formula	symmetry	system	observed	method	remark	result
YAuSi	P-6m2	-	-	DFT-HSE06	-	calculated energy gap 0.00 eV
B7N4As3	I-4m2	-	-	DFT-r2SCAN	doubtful	orientationally averaged effective hole mass (harmonic average) 0.268 mₑ
KBiS2	P-3m1	-	-	DFT-PBEsol	-	formation energy -0.81 eV per atom
Mg2Hf5Zr3Zn2	Imm2	-	-	DFT-PBEsol	-	D(E) averaged from about 0.4 eV below to about 0.4 eV above EF 0.843 states/eV per atom; G_VRH 41.67 GPa; polycrystalline Young's modulus (Hill) 107.8 GPa; ω_max(Γ) of the simulation cell 235.0 cm^-1; energy of mixing ΔE_mix (reference states: MgZr4Zn and MgHf4Zn, both in space group P4/mmm) 7.757 meV atom⁻¹; polycrystalline Poisson's ratio ν (Hill average) 0.293
CaCd2Sb2	P-3m1	-	volume 28.44 Å³/atom (diffraction)	DFT-PBEsol	-	V/N 27.9 A^3/atom
AgCuHgGeTe4	I-4	-	-	PET-OMat-S (machine-learned potential)	without LO-TO splitting	highest-frequency Γ mode without LO–TO splitting 206 cm^-1
Sc4S3O3	C2	-	-	DFT-PBEsol	without LO-TO splitting	highest-frequency Γ mode without LO–TO splitting 589 cm^-1
TiRhAs	F-43m	+1% uniaxial strain along [111]	-	DFT-HSE06	-	lattice constant a 5.832 Å; density ρ 7.559 g/cc; average nearest-neighbor distance 2.521 Å; shortest Ti–neighbor distance in the first coordination shell 2.520 Å; largest Ti–ligand distance in the first coordination shell 2.542 Å; average strain perpendicular to the loading direction -0.285 %
LuGaNb2O8	Cm	-	-	vdW-DF-cx	doubtful: it includes the strain energy of another functional's geometry	energy of mixing ΔE_mix (reference states: GaNbO4 and LuNbO4, both in space group C2/m) 37.82 meV atom⁻¹
CsN2	I4/mmm	-	-	DFT-PBEsol	-	in-plane ρ0 × λ (⊥ c) 24.54 10⁻¹⁶ Ω m²; ρλ along the c-axis 12.17 10⁻¹⁶ Ω m²
Ag5Sn	P-62m	-1% equibiaxial strain in (0001)	-	DFT-PBEsol	without LO-TO splitting	highest-frequency Γ mode without LO–TO splitting 164 cm^-1
NaLi3Be2TeS3	Cm	-	-	PET-MAD-S 1.6 (machine-learned potential)	-	V/N 18.4 A^3/atom
ZrPt2	I4/mmm	-	-	PET-OMat-S (machine-learned potential)	-	lowest optical-branch frequency at the BZ center (negative for an imaginary mode) 81.58 cm^-1
Co2Ni2GeTi	P4mm	-	-	MACE-MPA-0 (machine-learned potential)	doubtful: it relaxed to a cell whose proportions differ from the given one's by over 8%; without LO-TO splitting	highest-frequency Γ mode without LO–TO splitting 269 cm^-1
MgO	-	+3.6% equibiaxial strain in (110)	unstrained MgO (Fm-3m): volume 9.34 Å³/atom (296 K, diffraction)	DFT (LDA)	-	V/N 9.5 A^3/atom
Ga2AlP3	C2221	-	-	DFT-r2SCAN	without LO-TO splitting	highest-frequency Γ mode without LO–TO splitting 447 cm^-1
V4Pt	C2/m	-	-	BEEF-vdW	-	formation energy -0.24 eV per atom
BaCa2Se2S	Imm2	-	-	GW (G0W0 from r2SCAN)	-	calculated energy gap 3.74 eV
Ag2HgSiSTe3	Cm	-	-	DFT-r2SCAN	-	V/N 29.4 A^3/atom
SnTe	Pnma	at a pressure of 4 GPa	SnTe (Fm-3m) at ambient pressure: volume 31.45 Å³/atom (diffraction)	rev-vdW-DF2	-	V/N 28.6 A^3/atom
AgZn2BO4	I-42m	-	-	rVV10	-	electron effective mass 0.27 mₑ
PbFe2S4	I4/m	-	-	HSE03	-	calculated lowest direct band-gap energy E_dir 1.995 eV; orientationally averaged effective hole mass (harmonic average) 0.877 mₑ; G_VRH 13.38 GPa; polycrystalline Young's modulus (Hill) 31.92 GPa; max. atomic spin moment ms 3.714 μB; polycrystalline Poisson's ratio ν (Hill average) 0.193
BeCdHgS3	P3m1	-	-	DFT-HSE06	-	calculated lowest direct band-gap energy E_dir 1.904 eV
RaPtBr6	R-3m	-	-	optB86b-vdW	-	V/N 30.7 A^3/atom
Cu2In2S3Te	C2	+2.4% shear strain between [100] and [010]	-	DFT-HSE06	-	calculated energy gap 1.14 eV
tetragonal MnN	-	-	-	optPBE-vdW	-	V/N 9.0 A^3/atom
Ba2ZnSbO6	Fm-3m	-	-	r2SCAN+D3(BJ)	-	V/N 13.6 A^3/atom
V3W5	Im-3m	-	-	DFT-HSE06	-	calculated energy gap 0.00 eV
Ca2SnTe3	Immm	-	-	DFT (LDA)	-	orientationally averaged effective hole mass (harmonic average) 0.282 mₑ; G_VRH 26.09 GPa; polycrystalline Young's modulus (Hill) 65.91 GPa; polycrystalline Poisson's ratio ν (Hill average) 0.263; longitudinal sound velocity vl (polycrystalline) 3.912 km/s
CaLaNi2Si4	Amm2	at a pressure of 6 GPa	-	DFT-PBEsol	-	D(E) averaged from about 0.2 eV below to about 0.2 eV above EF 0.410 states/eV per atom
Pb2Si3C4Ge	I-4m2	-	-	DFT-r2SCAN	-	formation energy 0.66 eV per atom
Sr2MgBi2	Cmc21	-	-	r2SCAN+SOC	-	V/N 35.9 A^3/atom